DFT results

Task: estimate the r2SCAN meta-GGA result for Nb4Ca3O12Cl2 (space group C2/c).
Answer: theoretical band gap 3.89 eV

Q: What does r2SCAN+rVV10 give for In2CaTe2 (space group R-3m)?
A: The atomic volume is 32.0 Å^3/atom.

Q: What does HSE06 hybrid DFT give for Cu2TeSe2 (space group C2)?
A: The theoretical min. direct gap is 1.00 eV and the theoretical band gap in the presence of spin-orbit coupling is 0.36 eV.

Task: estimate the r2SCAN+rVV10 result for LiMg10O10HF2 (space group R-3m).
Answer: electron DOS mass 0.50 mₑ, DOS effective mass m_d* for holes 6.31 mₑ, minimum energy separation to the next conduction band for states near the CBM 0.42 eV, smallest principal value of the conduction-band effective mass tensor 0.47 mₑ, absolute CBM offset between spin channels 0.00 eV and vertical energy gap from the conduction band edge to the next band up 0.42 eV

Task: estimate the r2SCAN meta-GGA result for a (1 1 1)-oriented RuMn2V5 surface (space group P4/mmm).
Answer: E_surf 2.76 J m-2

Q: What does RPBE give for a (0001)-oriented PdIr2 surface (space group P-3m1) (slab: large)?
A: The E_ad of H using RPBE is -0.22 eV, the adsorption energy of OOH calculated with the RPBE functional is 4.04 eV and the RPBE adsorption energy of H relative to that of OOH is -4.26 eV.

Task: estimate the r2SCAN meta-GGA result for La4Si2O8NF (space group P21).
Answer: incompressibility 94 GPa

Q: What does r2SCAN+rVV10 give for TlNb8Hf4Si12Sb8Te4 (space group I4/mmm)?
A: The particle elongation (Gibbs–Wulff construction) is 1, the percentage area of the main crystallographic form in the equilibrium habit is 78 % and the weighted surface energy of the Wulff shape is 0.57 J m-2.

Q: What does r2SCAN+rVV10 give for PtLa2Se2 (space group Pnma)?
A: The crystallographic density D_x is 7.62 g/cc, the energy above the lowest-energy combination of other phases is 124 meV per atom and the cohesion energy is 5.83 eV/atom.

Q: What does r2SCAN meta-GGA give for V2O11S2 (space group P21/c)?
A: The atomic volume is 13.7 Å^3/atom.
Experiment gives it a volume of 13.47 Å³/atom (diffraction).

Task: estimate the r2SCAN meta-GGA result for Al7Ni4Se2 (space group R-3m).
Answer: theoretical band gap 0.00 eV

Task: estimate the HSE06 hybrid DFT result for AlMnBaNaS4 (space group I-4).
Answer: formation energy -1.56 eV/atom

Task: estimate the HSE06 hybrid DFT result for Ga5Sc3O12 (space group Ia-3d).
Answer: total magnetic moment per atom 0.00 μ_B/atom

Task: estimate the HSE06 hybrid DFT result for SnCdNa2Te4 (space group I-4).
Answer: theoretical band gap 1.90 eV

Q: What does r2SCAN meta-GGA give for half-Heusler MgPtSb (space group F-43m)?
A: The theoretical band gap is 0.00 eV.

Q: What does r2SCAN+rVV10 give for Zn3(BO3)2 (space group Pnnm)?
A: The vertical energy gap from the conduction band edge to the next band up is 1.60 eV, the minimum VB1–VB2 splitting over states near the VBM is 0.48 eV, the m_h* along the lightest direction is 0.74 mₑ, the hole effective mass in the heaviest direction is 4.33 mₑ, the magnitude of the exchange splitting of the valence band edge is 0.00 eV and the energy separation between the highest and second-highest valence bands at the VBM k-point is 0.68 eV.

Q: What does r2SCAN meta-GGA give for AlRe3Hf2 (space group P63/mmc)?
A: The energy above the lowest-energy combination of other phases is -63 meV per atom and the density of states at the Fermi level is 0.37 per eV per atom.

Task: estimate the r2SCAN meta-GGA result for Zr8BiTe15 (space group Cm).
Answer: modulus of elasticity in shear 15 GPa and elastic modulus (E) 35 GPa

Task: estimate the r2SCAN meta-GGA result for a (0 0 1)-oriented Zn4GeS6 surface (space group Cc).
Answer: E_surf 0.35 J m-2

Q: What does r2SCAN meta-GGA give for Pd2Nb3Se2S4 (space group R3m)?
A: The theoretical band gap is 0.00 eV.

Task: estimate the r2SCAN+rVV10 result for barium ozonide (BaO6) (space group Ccce).
Answer: total magnetic moment per atom 0.00 μ_B/atom

Task: estimate the r2SCAN meta-GGA result for a (10-12)-oriented Pt8K2Rb surface (space group P63/mmc).
Answer: E_surf 1.00 J m-2

Task: estimate the r2SCAN+rVV10 result for Cs3Ta18W12Sn2Sb4 (space group C2/m).
Answer: atomic volume 21.3 Å^3/atom

Task: estimate the r2SCAN meta-GGA result for dilute-limit Cu incorporation in Co3Fe2 (space group I4/mmm).
Answer: E_sol(Cu) 0.64 eV, heat of solution of copper at its solubility limit 0.64 eV, Cu-induced volume change per dopant atom 0.8 Å³ and change in heat of solution ΔH_sol on going from the elemental reference to saturation 0.00 eV